Simulation summary

A neutral oxygen-site vacancy (VO) (site 2 of 8) in Ga3 Ge1 In1 O8 (No. 1) (26-atom supercell) was studied in HSE06@PBE, where its theoretical max. energy gap near E_F equals 3.034 eV and its theoretical energy gap between occupied and unoccupied states equals 3.034 eV.

Experiment gives Mg1 O3 Zn2 (alloy, P63mc) a band gap of 3.99 eV (film, optical transmission). An yttrium dopant on a magnesium site (YMg) in Mg1 O3 Zn2 (No. 8) (1-in-6 replacement) was studied in LDA, where its theoretical max. energy gap near E_F equals 1.678 eV and its theoretical energy gap between occupied and unoccupied states equals 0.000 eV.

Experiment gives undoped Cl1 Li1 (rock salt, Fm-3m) a band gap of 9.4 eV (mostly low-temperature values). A selenium dopant on a chlorine site (SeCl) in Cl1 Li1 (No. 71) (biaxial ε_∥ = +1.5% on (110), doping level 1/27) was studied in HSE06, where its theoretical max. energy gap near E_F equals 4.608 eV, its theoretical energy gap between occupied and unoccupied states equals 1.537 eV, its total magnetization of the cell equals 1 μB and its maximum atom-resolved spin moment equals 0.498 μB.

Within PBE+D3(BJ), Al substituting for Zn (site 1 of 6) in Zn2SSe (P3m1) (16.7% Al) is found to have a theoretical max. energy gap near E_F of 1.000 eV and a theoretical energy gap between occupied and unoccupied states of 0.000 eV.

Measurements on undoped AlF3 (R-3c) find a band gap of 11.0 eV (approximate value). Within HSE06@PBE, a neutral fluorine-site vacancy (VF) in cubic AlF3 (32-atom supercell) is found to have a theoretical max. energy gap near E_F of 6.186 eV, a theoretical energy gap between occupied and unoccupied states of 2.302 eV, a total magnetization of the cell of 1 μB and a maximum atom-resolved spin moment of 0.096 μB.

Measurements on PbTe (Fm-3m) find a band gap of 0.19 eV (12 K). rock-salt PbTe (Fm-3m) was studied in PBEsol, where its theoretical max. energy gap near E_F equals 0.751 eV and its theoretical energy gap between occupied and unoccupied states equals 0.751 eV.

A chlorine dopant on a sulfur site (ClS) in kesterite Cu2ZnSnS4 (x_Cl = 25%) was studied in PBEsol, where its theoretical max. energy gap near E_F equals 0.894 eV and its theoretical energy gap between occupied and unoccupied states equals 0.000 eV.

A zinc dopant on a cobalt site (ZnCo) in layered LiCoO2 (1-in-7 replacement) was studied in r2SCANh, where its theoretical max. energy gap near E_F equals 2.658 eV, its theoretical energy gap between occupied and unoccupied states equals 0.000 eV, its total magnetization of the cell equals 1 μB and its maximum atom-resolved spin moment equals 0.117 μB.

Within PBE0@PBE, S4 Se2 W3 (No. 156) is found to have a theoretical max. energy gap near E_F of 1.855 eV and a theoretical energy gap between occupied and unoccupied states of 1.855 eV.

An indium dopant on a selenium site (InSe) in Mg1 O5 Se2 (No. 60) (1-in-8 replacement) was studied in PBE, where its theoretical max. energy gap near E_F equals 2.568 eV and its theoretical energy gap between occupied and unoccupied states equals 0.307 eV.

As measured, undoped YTaO4 (P2/c) has a band gap of 5.1 eV (powder, absorption edge and luminescence excitation). A nitrogen dopant on an oxygen site (NO) (3-fold site) in M'-YTaO4 (x_N = 3.12%) was studied in PBE0 (remark: doubtful), where its theoretical max. energy gap near E_F equals 3.331 eV.

A neutral In vacancy in MgInAlO4 (Imma) (28-atom cell) was studied in PBEsol, where its theoretical max. energy gap near E_F equals 2.692 eV and its theoretical energy gap between occupied and unoccupied states equals 0.000 eV.